We ran PBEsol on Ba₂S₂Se₂Si in P2₁/m and found that its V/N is 27.6 Å³ per atom. We ran r²SCAN on Ta3Rh5 in Cmmm and found that its V/N is 15.2 Å³ per atom. We ran r²SCAN+SOC on BaF₂Sr in R3̄m and found that its V/N is 28.4 Å³ per atom. We ran PBEsol on HfNiZr₂ in P4/mmm and found that its V/N is 18.7 Å³ per atom. We ran PET-MAD-S 1.6 (machine-learned potential) on AsIn₆N₂P₃ in P3m1 and found that its V/N is 22.4 Å³ per atom. We ran PET-OMat-S (machine-learned potential) on Ir₃Rh in Pm3̄m and found that its V/N is 14.4 Å³ per atom. When S₃ScY in C2/m is calculated with LDA, the V/N is 21.6 Å³ per atom. We ran r²SCAN on SrO₂ (strontium peroxide) in C2/c (-0.75% biaxial strain in the (001) plane) and found that its V/N is 15.0 Å³ per atom. In the lab, unstrained SrO2 (I4/mmm) shows a volume of 13.76 Å³/atom (diffraction). We ran HSE06 on AuLuOS in Cmme and found that its V/N is 17.2 Å³ per atom. When Mg₂Pd₃Sb in P3̄m1 (+1.2% biaxial strain in the (0001) plane) is calculated with r²SCAN, the V/N is 16.8 Å³ per atom. When TaNbPt2Zn8 in C2/m is calculated with r²SCAN+SOC, the V/N is 14.8 Å³ per atom. When In3GaAs4 in P3m1 is calculated with PET-OMat-S (machine-learned potential), the V/N is 28.2 Å³ per atom.